Computed values

We ran r²SCAN on the (11-20) surface of Mg2Pb3S3Se2 (R3m) (8.1 Å film) (remark: doubtful: the cells may differ in a second way, such as a distortion that only some of them made, so their differences needn't come from the stated change) and found that its theoretical min. direct gap is 2.139 eV.
When Cr at the Mo position (site 2 of 3) in trigonal Mo₃VSe₃Te₅ (No. 156) (1/9 substitution) is calculated with PET-OMat-S (machine-learned potential) (remark: doubtful: it includes the strain energy of another functional's geometry), the ΔE_sub is 0.61 eV.
We ran r²SCAN on Ag at the Ga position in cubic MnGa₄ (No. 229) (1/32 substitution) and found that its DOS within ~0.4 eV of EF is 0.241 states/eV per atom, its total spin magnetic moment of the cell is 0.000 Bohr magnetons and its highest spin moment of any atom is 1.939 Bohr magnetons.
When a (100)-oriented tetragonal LaPdSb₂ surface (No. 129) (4.5 Å thick film) is calculated with HSE (remark: doubtful), the DOS within ~0.2 eV of EF is 0.366 states/eV per atom.
We ran HSEsol on a nanosheet of monoclinic Mg₂BrI₃ (No. 6) (layer count 1) and found that its IP is 7.02 eV.
We ran DFT-LDA on fcc Ni and found that its DOS within ~0.2 eV of EF is 1.722 states/eV per atom, its average Fermi velocity is 2.749 10⁵ m/s, its near-EF spin polarization is -78.80 % and its highest spin moment of any atom is 0.606 Bohr magnetons. As measured, it has an ordered moment of 0.6 μB (for Ni, reduced to saturation at 0 K).
When monoclinic W₂O₃I₄ (No. 12) is calculated with rev-vdW-DF2, the mean atomic volume is 25.9 Å³/atom.
When Li at the Cu position (site 1 of 2) in tetragonal NiCu₆Zn (No. 123) (1/24 substitution) is calculated with HSEsol, the DOS within ~0.4 eV of EF is 0.252 states/eV per atom.
When a neutral Sr monovacancy in tetragonal SrZn₂GeSi (No. 107) (calculated in a cell of 25 atoms) is calculated with r²SCAN, the DOS within ~0.4 eV of EF is 0.200 states/eV per atom.
We ran r²SCAN-L on Cu6GaSn (P-6m2) and found that its DOS within ~0.4 eV of EF is 0.291 states/eV per atom.
We ran rSCAN on the (110) surface of Hg2SeTe (I-42d) (9.0 Å film) (remark: doubtful: it includes the strain energy of another functional's geometry) and found that its surface energy γ is 0.15 J/m².
We ran GGA-PBEsol on cubic Cr₁₂CoRu₃ (No. 202) and found that its DOS within ~0.4 eV of EF is 1.304 states/eV per atom and its energy relative to the composition-weighted average of Cr₃Ru and Cr₃Co in their Pm3̄n forms is 2.861 meV per atom.
When Hf at the Bi position in tetragonal Y₂BiO₂ (No. 139) (1/5 substitution) is calculated with r²SCAN, the average nearest-neighbor distance at the 20-coordinate dopant site is 3.711 Å and the relative variation of the volume per atom is 4.321 %.
When Ba3SrHf2Se8 (Pm) is calculated with HSE, the average distance from Ba to its 6 nearest neighbors is 3.357 Å and the average distance from Sr to its 6 nearest neighbors is 3.268 Å.
We ran r²SCAN on tetragonal Ru₃CoNiAl₅ (No. 99) (remark: doubtful: it includes the strain energy of another functional's geometry) and found that its E_form is -0.70 eV atom⁻¹.
When Cd substituting for Li (site 1 of 3) in Li2PtO3 (C2/m) (1 in 12) is calculated with GGA-PBEsol, the ΔE_sub is 3.71 eV.
We ran GGA-PBEsol on ScInN2 (P1) (remark: doubtful: it relaxed to a cell whose proportions differ from the given one's by over 8%) and found that its theoretical largest eigenvalue gap in the neighborhood of the Fermi level is 1.733 eV and its theoretical energy separation between the highest filled and lowest empty states is 1.733 eV.
We ran PBE0 on In substituting for Ta in B-Ta2O5 (C2/c) (1 in 8) and found that its theoretical energy separation between the highest filled and lowest empty states is 2.718 eV, its total spin magnetic moment of the cell is 2 Bohr magnetons and its highest spin moment of any atom is 0.815 Bohr magnetons.
We ran HSE on a neutral Pd vacancy in LaRhPdSi2 (I-4m2) (25-atom cell) and found that its DOS within ~0.4 eV of EF is 0.551 states/eV per atom.
When a (112̄0)-oriented trigonal CaIn₂Ge₂ surface (No. 164) (4.4 Å thick film) is calculated with GGA-PBEsol, the EA is 3.95 eV.
We ran TASK on a (0001)-cut slab of Li (thickness ~15 Å, Ag replacing the outermost Li atoms) and found that its DOS within ~0.2 eV of EF is 0.324 states/eV per atom.
We ran r²SCAN+rVV10 on Cs at the Ba position (10-fold site) in hexagonal Ba₄OBr₆ (No. 186) (1/16 substitution) (remark: doubtful: it includes the strain energy of another functional's geometry) and found that its ΔE_sub is 4.10 eV.
We ran r²SCAN on a (001)-oriented orthorhombic CaPdAs₂ surface (No. 63) (6.9 Å thick film) and found that its DOS within ~0.2 eV of EF is 0.490 states/eV per atom.
We ran GGA-PBEsol on Er substituting for Zr (4-fold site) in Zr3GeO8 (I-42m) (1 in 12) and found that its theoretical largest eigenvalue gap in the neighborhood of the Fermi level is 3.187 eV and its theoretical energy separation between the highest filled and lowest empty states is 0.201 eV.